- Sc3Na2RbSe6 [No. 8]: HSE12 (remark: without LO-TO splitting) highest-frequency Γ mode without LO–TO splitting 299 1/cm
- InAgAuPd [No. 119], -3.6% biaxial strain in the (100) plane, other dimensions held: SevenNet-0 (machine-learned potential) (remark: without LO-TO splitting) highest-frequency Γ mode without LO–TO splitting 171 1/cm
- CaWO4 [I41/a], +3% uniaxial strain along [001], other dimensions held: SevenNet-l3i5 (machine-learned potential) (remark: without LO-TO splitting) highest-frequency Γ mode without LO–TO splitting 850 1/cm; vs observed: unstrained CaWO4 (I41/a): highest zone-centre phonon = 910 cm⁻¹ (spontaneous Raman)
- Au5PtCr2 [No. 139]: DFT-r2SCAN (remark: without LO-TO splitting) highest-frequency Γ mode without LO–TO splitting 197 1/cm
- GaPt7 [No. 225]: PET-OMat-S (machine-learned potential) (remark: without LO-TO splitting) highest-frequency Γ mode without LO–TO splitting 195 1/cm
- V6B3C [Amm2]: DFT-HSE06 (remark: without LO-TO splitting) highest-frequency Γ mode without LO–TO splitting 787 1/cm
- AuKICl [No. 160]: DFT-PBEsol (remark: without LO-TO splitting) highest-frequency Γ mode without LO–TO splitting 320 1/cm
- TaN [P-62m], at 2 GPa: DFT-r2SCAN (remark: without LO-TO splitting) highest-frequency Γ mode without LO–TO splitting 704 1/cm
- SrLa2 [I4/mmm]: DFT-PBEsol (remark: without LO-TO splitting) highest-frequency Γ mode without LO–TO splitting 105 1/cm
- TaIr [P4/mmm], +1.5% uniaxial strain along [100], other dimensions held: DFT (LDA) (remark: without LO-TO splitting) highest-frequency Γ mode without LO–TO splitting 180 1/cm
- La2SrS2F4 [No. 139], -1% biaxial strain in the (001) plane: DFT-PBEsol (remark: without LO-TO splitting) highest-frequency Γ mode without LO–TO splitting 381 1/cm
- HgCu2O4 [No. 141]: DFT-r2SCAN (remark: without LO-TO splitting) highest-frequency Γ mode without LO–TO splitting 650 1/cm
- α-PbO2-type GeO2, -0.75% biaxial strain in the (001) plane: DFT-r2SCAN (remark: without LO-TO splitting) highest-frequency Γ mode without LO–TO splitting 836 1/cm; vs observed: unstrained GeO2 (rutile-type, P42/mnm): highest zone-centre phonon = 873 cm⁻¹ (300 K, micro-Raman spectroscopy)
- SnMg3O [No. 221]: vdW-DF2 (remark: without LO-TO splitting) highest-frequency Γ mode without LO–TO splitting 277 1/cm
- ScIrRhGa [F-43m]: DFT-r2SCAN (remark: without LO-TO splitting) highest-frequency Γ mode without LO–TO splitting 278 1/cm
- CV2 [No. 164], +1.8% shear strain between [0001] and [1-100]: DFT-HSE06 (remark: without LO-TO splitting) highest-frequency Γ mode without LO–TO splitting 708 1/cm